TiNb5 (C2/m) by PET-MAD-S 1.6 (machine-learned potential) (remark: without LO-TO splitting) => highest-frequency Γ mode without LO–TO splitting 206 cm-1
Ga3AlPAs3 (R3m) by PET-OMAD-S (machine-learned potential) (remark: without LO-TO splitting) => highest-frequency Γ mode without LO–TO splitting 368 cm-1
Hf₂GaBi₃ (P4̄m2) by r2SCAN (remark: without LO-TO splitting) => highest-frequency Γ mode without LO–TO splitting 167 cm-1
MgFePt2 (P4/mmm), +0.5% biaxial strain in the (001) plane by PBEsol (remark: without LO-TO splitting) => highest-frequency Γ mode without LO–TO splitting 306 cm-1
Ge₃Si₇ (R3m) by PBEsol (remark: without LO-TO splitting) => highest-frequency Γ mode without LO–TO splitting 490 cm-1; vs measured: Ge3Si7 (alloy, Fd-3m): highest zone-centre phonon = 499 cm⁻¹ (film, Raman)
BaRh2P2 (I4/mmm) by PET-OMAD-S (machine-learned potential) (remark: without LO-TO splitting) => highest-frequency Γ mode without LO–TO splitting 363 cm-1
In₂Ga₂AlN₅ (I4̄m2) by r2SCAN (remark: without LO-TO splitting) => highest-frequency Γ mode without LO–TO splitting 721 cm-1
Sc3SeO2 (Immm) by HSE06 (remark: without LO-TO splitting) => highest-frequency Γ mode without LO–TO splitting 390 cm-1
Zr₃CN₂ (Immm) by PBEsol (remark: without LO-TO splitting) => highest-frequency Γ mode without LO–TO splitting 582 cm-1
Mn2CoAl (F-43m), +1% uniaxial strain along [001], other dimensions held by PBEsol (remark: doubtful; without LO-TO splitting) => highest-frequency Γ mode without LO–TO splitting 376 cm-1
Sc2AlN3 (I4/mmm), +0.75% uniaxial strain along [001] by PBEsol (remark: without LO-TO splitting) => highest-frequency Γ mode without LO–TO splitting 698 cm-1
VMoSe4 (P-6m2) by BEEF-vdW (remark: without LO-TO splitting) => highest-frequency Γ mode without LO–TO splitting 341 cm-1
TlCdBiCl₆ (P312) by MACE-MPA-0 (machine-learned potential) (remark: without LO-TO splitting) => highest-frequency Γ mode without LO–TO splitting 235 cm-1
BeHgGeS4 (I-4) by PBEsol (remark: without LO-TO splitting) => highest-frequency Γ mode without LO–TO splitting 548 cm-1
zinc-blende boron phosphide, -2% biaxial strain in the (110) plane by PBEsol (remark: without LO-TO splitting) => highest-frequency Γ mode without LO–TO splitting 852 cm-1; vs measured: unstrained BP (zinc blende, F-43m): highest zone-centre phonon = 794 cm⁻¹ (300 K, Raman scattering)
1T-PtSe2 (P-3m1), +0.5% uniaxial strain along [11-20] by r2SCAN+D3(BJ) (remark: without LO-TO splitting) => highest-frequency Γ mode without LO–TO splitting 228 cm-1
MnInAl (P4₂/mmc) by PBEsol (remark: not the ground state; without LO-TO splitting) => highest-frequency Γ mode without LO–TO splitting 314 cm-1
Sr₃Se₂Te (P3̄m1) by PBEsol (remark: without LO-TO splitting) => highest-frequency Γ mode without LO–TO splitting 175 cm-1
RbB₂NbO₆ (R3̄) by N12 (remark: without LO-TO splitting) => highest-frequency Γ mode without LO–TO splitting 1243 cm-1
CdInGaSe₂Te₂ (C2), +1.2% uniaxial strain along [001] by r2SCAN (remark: without LO-TO splitting) => highest-frequency Γ mode without LO–TO splitting 237 cm-1
ScNbO₄ (scandium niobate) (Cmc2₁), +1.6% biaxial strain in the (001) plane by HSEsol (remark: without LO-TO splitting) => highest-frequency Γ mode without LO–TO splitting 983 cm-1
ZnGeP₂ (zinc germanium phosphide) (I4̄2d), on the lattice of ZnGeAs2 by r2SCAN (remark: without LO-TO splitting) => highest-frequency Γ mode without LO–TO splitting 332 cm-1; vs measured: unstrained ZnGeP2 (I-42d): highest zone-centre phonon = 399 cm⁻¹ (optical phonon spectroscopy)
wurtzite-kesterite silver zinc tin sulfide, +0.75% biaxial strain in the (001) plane by PBEsol (remark: without LO-TO splitting) => highest-frequency Γ mode without LO–TO splitting 340 cm-1
TiMoPtAl (Pmmm) by PBEsol (remark: without LO-TO splitting) => highest-frequency Γ mode without LO–TO splitting 344 cm-1
SnBiSe₃ (R3̄) by PET-OMat-S+D3(BJ) (machine-learned potential) (remark: without LO-TO splitting) => highest-frequency Γ mode without LO–TO splitting 225 cm-1
Sc₅Ir (C2/m) by PBEsol (remark: without LO-TO splitting) => highest-frequency Γ mode without LO–TO splitting 264 cm-1
FrRb₂Ag₃Bi₂ (R3̄m) by r2SCAN (remark: without LO-TO splitting) => highest-frequency Γ mode without LO–TO splitting 171 cm-1
chalcostibite copper antimony disulfide (Pnma) by r2SCAN (remark: without LO-TO splitting) => highest-frequency Γ mode without LO–TO splitting 341 cm-1; vs measured: CuSbS2 (orthorhombic chalcostibite, Pnma): highest zone-centre phonon = 332 cm⁻¹ (film, Raman spectroscopy)
VRuGe (P6̄m2), on the lattice of NbRuGe by HSE12s (remark: without LO-TO splitting) => highest-frequency Γ mode without LO–TO splitting 250 cm-1
Hf₅Ga₂C₃ (R3̄m), at 4 GPa by r2SCAN (remark: without LO-TO splitting) => highest-frequency Γ mode without LO–TO splitting 639 cm-1
FrBrCl (C2/m), at 1 GPa by r2SCAN (remark: without LO-TO splitting) => highest-frequency Γ mode without LO–TO splitting 242 cm-1
BaZrSb₂O₈ (P3̄m1) by SevenNet-l3i5 (machine-learned potential) (remark: without LO-TO splitting) => highest-frequency Γ mode without LO–TO splitting 879 cm-1